DFT results

orthorhombic In2GaAs3 (No. 44) | PET-OMAD-S+D3(BJ) (machine-learned potential) | formation energy: -0.16 eV per atom
ZrHf2Nb2N5 (Imm2) | DFT-r2SCAN (remark: doubtful: it includes the strain energy of another functional's geometry) | formation energy: -1.59 eV per atom
cubic lithium iodide (No. 225) | PET-MAD-S 1.6 (machine-learned potential) | formation energy: -1.51 eV per atom [lab value: formation enthalpy -64.8 kcal/mol (single crystal, 298 K)]
Hf2SnGeO8 (P2/m) | DFT-PBEsol | formation energy: -2.67 eV per atom
trigonal La2YSc3O9 (No. 156) | MACE-MPA-0 (machine-learned potential) | formation energy: -3.49 eV per atom
orthorhombic ScAlN2 (No. 33) | DFT-PBEsol | formation energy: -1.62 eV per atom
trigonal Ge3SiC2 (No. 156) | rVV10 | formation energy: 0.38 eV per atom
rhombohedral Ga2InN3 (No. 146) | r2SCAN+D3(BJ) (remark: doubtful: it includes the strain energy of another functional's geometry) | formation energy: -0.43 eV per atom
tetragonal MnCoPt3Ni3 (No. 115) | DFT-r2SCAN (remark: doubtful: it includes the strain energy of another functional's geometry) | formation energy: -0.27 eV per atom
orthorhombic SbB5P6 (No. 38) | SevenNet-0 (machine-learned potential) (remark: doubtful: it includes the strain energy of another functional's geometry) | formation energy: 0.37 eV per atom
trigonal PbSi3C2Ge2 (No. 156) | DFT-r2SCAN (remark: doubtful: it includes the strain energy of another functional's geometry) | formation energy: 0.25 eV per atom
hexagonal Gd3Ni7B2 (No. 194) | PBE+U | formation energy: -0.44 eV per atom
monoclinic RhCoCuNi (No. 5) | DFT-r2SCAN (remark: doubtful: it includes the strain energy of another functional's geometry) | formation energy: 0.07 eV per atom
rhombohedral Ti2Si2MoC5 (No. 160) | PET-MAD-S 1.6 (machine-learned potential) | formation energy: -0.13 eV per atom
Co2Si (Fm-3m), spins ferromagnetic | DFT (LDA) (remark: doubtful: it includes the strain energy of another functional's geometry) | formation energy: -0.25 eV per atom [lab value: Co2Si (Pnma): formation enthalpy -115 kJ/mol, or -0.399 eV/atom (298 K)]
tetragonal copper gallium disulfide (No. 123) | PBE+D3(BJ) | formation energy: -0.44 eV per atom
LaPb2TaO6 (R3), R3 order with 59% unlike pairs | DFT-PBEsol | formation energy: -2.34 eV per atom
tetragonal aluminum orthovanadate (No. 88) | RPBE (remark: doubtful: it includes the strain energy of another functional's geometry) | formation energy: -2.14 eV per atom
PbZnTe2 (P3m1) | MACE-MPA-0 (machine-learned potential) (remark: doubtful: it includes the strain energy of another functional's geometry) | formation energy: -0.34 eV per atom
GeZrO4 (P-4m2) | DFT (LDA) (remark: doubtful: it includes the strain energy of another functional's geometry) | formation energy: -2.66 eV per atom
cubic iridium monosilicide (No. 216) | PET-OMAD-S (machine-learned potential) | formation energy: -0.07 eV per atom [lab value: IrSi (Pnma): formation enthalpy -134 kJ/mol, or -0.694 eV/atom (298 K)]
trigonal SbBP2 (No. 156) | r2SCAN+D3(BJ) | formation energy: 0.23 eV per atom
Al2Ga2PAs3 (Cm) | DFT-PBE (remark: doubtful: it includes the strain energy of another functional's geometry) | formation energy: -0.44 eV per atom
GaSb (P-6m2) | DFT-PBE | formation energy: 0.15 eV per atom [lab value: GaSb (F-43m): formation enthalpy -41.9 kJ/mol, or -0.217 eV per atom]